DFT results

| formula | symmetry | system | functional | remark | result | experiment |
|---|---|---|---|---|---|---|
| Al₄PAs₃ | Cc | - | PBE | - | mean atomic volume 22.8 Å^3/atom | - |
| NaLaSn₂O₆ | I4̄2m | - | HSE06@PBE | - | theoretical smallest direct gap 3.243 eV | - |
| TaNbO₅ | Pm | biaxially strained by +2.4% in the (001) plane | r2SCAN | - | mean atomic volume 14.3 Å^3/atom | - |
| Ga4TeSeS2 | P3m1 | - | PBE+D3(BJ) | - | effective mass of electrons 0.13 mₑ | - |
| wurtzite InN | - | uniaxial [11̄00] strain of -0.75% | PET-OMat-S (machine-learned potential) | - | minimum optical phonon frequency ω_min at the Γ point (imaginary modes negative) 87.60 cm⁻¹ | - |
| Y₃Sc₂AlN₆ | P3m1 | uniaxial [112̄0] strain of +2.4% | WC | doubtful: the gap is so narrow that the bands may be crossed or inverted | theoretical smallest direct gap 0.928 eV | - |
| simple cubic Ge | Pm-3m | - | PBE | - | ρ 6.066 g/cm^3; average nearest-neighbor distance 2.709 Å; lattice constant a 2.709 Å; mean distance between the germanium site and the 6 closest atoms 2.709 Å | Ge (Fd-3m): density 5.3 g/cm³ (grey-white form) |
| layered hexagonal AlN | P6₃/mmc | - | PBEsol | - | theoretical smallest direct gap 3.340 eV | AlN (F-43m): smallest direct gap 5.93 eV (film, spectroscopic ellipsometry) |
| Hg₂SSe | Cm | biaxially strained by +1.6% in the (010) plane | Stillinger-Weber (force field) | - | mean atomic volume 27.0 Å^3/atom | - |
| zinc-blende CdTe | F-43m | -2.4% biaxial strain in the (001) plane | SCAN | - | strain energy 5.383 meV per atom; average in-plane stress (σ_xx + σ_yy)/2 (tensile > 0) -1.053 GPa | - |
| TaW | R3̄m | - | r2SCAN | doubtful: it includes the strain energy of another functional's geometry | heat of formation 0.44 eV per atom | - |
| WMoS₂Se₂ | P3m1 | +3% biaxial (0001) strain at constant perpendicular cell length | HSE06@PBE | - | theoretical smallest direct gap 1.782 eV | WMoS2Se2 (alloy, P63/mmc): optical gap 1.74 eV (nanostructure, UV-Vis absorbance) |
| Ge₅Si | Imm2 | biaxially strained by +1.5% in the (001) plane | LDA | doubtful: the gap is so narrow that the bands may be inverted | hole effective mass m_h* harmonically averaged over directions 0.070 mₑ | - |
| Ba₂CuSe₃ | P6̄ | at 4.5 gigapascals | r2SCAN | - | dilatation ΔV/V -12.71 % | - |
| hexagonal diamond Si | - | - | PBEsol | - | Debye temperature (elastic) 620.3 K | Si (diamond, Fd-3m): Debye temperature 645 K (300 K) |
| α-quartz SiO₂ | P3₂21 | biaxially strained by -0.5% in the (0001) plane | LAK | - | strain energy 0.467 meV per atom; average in-plane stress (σ_xx + σ_yy)/2 (tensile > 0) -0.504 GPa | - |
| TiMoS₅ | Pm | constrained to the HfMoS₅ lattice | PBE | doubtful | density of states within about 0.2 eV of the Fermi energy 0.398 states/eV per atom | - |
| L12 Cu3Au | Pm-3m | - | PBEsol | - | elastic tensor component C44 80.13 GPa; isotropic Poisson ratio (VRH) 0.352; aggregate compressional wave velocity V_P 4.425 km s⁻¹; v_t (polycrystal) 2.116 km s⁻¹; Debye temperature (elastic) 302.8 K | C44 66.3 GPa (single crystal), Debye temperature 285 K (calorimetric, ordered) |
| Ti₃AlN | Pm3̄m | - | optB88-vdW | doubtful: it includes the strain energy of another functional's geometry | heat of formation -1.02 eV per atom | - |
| NbSiGeC | R3m | - | WC | - | total density of states (TDOS) at E_F 0.586 states/eV per atom; average band velocity magnitude at E_F 4.645 10⁵ m/s | - |
| CoPdGeSi | Pm | - | LDA | - | mean distance between the cobalt site and the 10 closest atoms 2.510 Å | - |
| TaSi₃C₄ | P3m1 | - | PBEsol | - | density of states within about 0.4 eV of the Fermi energy 0.157 states/eV per atom | - |
| In₃Al₂Sb₅ | C2 | - | PBE | doubtful: the gap is so narrow that the bands may be crossed or inverted | theoretical smallest direct gap 0.138 eV | - |
| SnMgO₂ | P4/nmm | - | LDA | - | hole effective mass m_h* harmonically averaged over directions 0.670 mₑ | - |